First-principles data

r2SCAN run on ZnCuLiSiS4 [Pc] finished: volume = 18.5 Å^3/atom
r2SCAN run on Be3Ir5Si2 [P212121] finished: volume = 12.2 Å^3/atom
r2SCAN run on Ta2Sn3Zn2O13 [P21/c] finished: volume = 11.6 Å^3/atom
r2SCANh run on Al2Cr3O12 [R-3] finished: volume = 13.8 Å^3/atom
r2SCAN run on IrCaO3 [P21/c], non-spin-polarized finished: volume = 11.4 Å^3/atom [observed: IrCaO3 (Cmcm): volume = 11.30 Å³/atom (100 K, diffraction)]
r2SCAN+rVV10 run on Sn4Y4BaSe [Pmmn], non-spin-polarized finished: volume = 28.8 Å^3/atom
r2SCAN+D4 run on Sc2TaS6 [C2/m] finished: volume = 21.9 Å^3/atom
r2SCAN run on Zn18Ni3Si19P40 [P1] finished: volume = 18.6 Å^3/atom
r2SCAN run on SrYScHf2N5 [P63mc] finished: volume = 13.1 Å^3/atom
r2SCAN+rVV10 run on Ta8Nb8InSe6S [Pmm2] finished: volume = 18.5 Å^3/atom
r2SCAN run on Al39Ti19Zr2 [Pmmm] finished: volume = 16.0 Å^3/atom
HSE06 run on HfSr2O4 [Pbam] finished: volume = 14.8 Å^3/atom
r2SCAN+rVV10 run on Ta4S [P4/nmm] finished: volume = 17.4 Å^3/atom
r2SCAN+rVV10 run on Mg5Rb5CsBr2Cl14 [Cmc21] finished: volume = 27.4 Å^3/atom
r2SCAN run on TcSc3Ba4O12 [Cmmm] finished: volume = 14.1 Å^3/atom
r2SCAN run on RbKPdTeO5 [Pmmn] finished: volume = 15.1 Å^3/atom
r2SCAN run on Mg4ZnO5 [C2/m] finished: volume = 9.4 Å^3/atom
r2SCAN+D4 run on Sc2ZrC2Bi2 [R-3m] finished: volume = 19.8 Å^3/atom
r2SCAN run on TiZnCuKS4 [Ama2] finished: volume = 23.8 Å^3/atom
r2SCAN run on MoVC2 [P63/mmc] finished: volume = 9.6 Å^3/atom
HSE06 run on Ca3SrN2F2 [P2/c] finished: volume = 16.6 Å^3/atom
PBEsol run on Zr6GeN2Te [Pmmn] finished: volume = 17.1 Å^3/atom
r2SCAN+rVV10 run on Ir8As8Te3Se5 [P1] finished: volume = 18.4 Å^3/atom
r2SCANh run on Nb8LiO16 [P-1] finished: volume = 11.4 Å^3/atom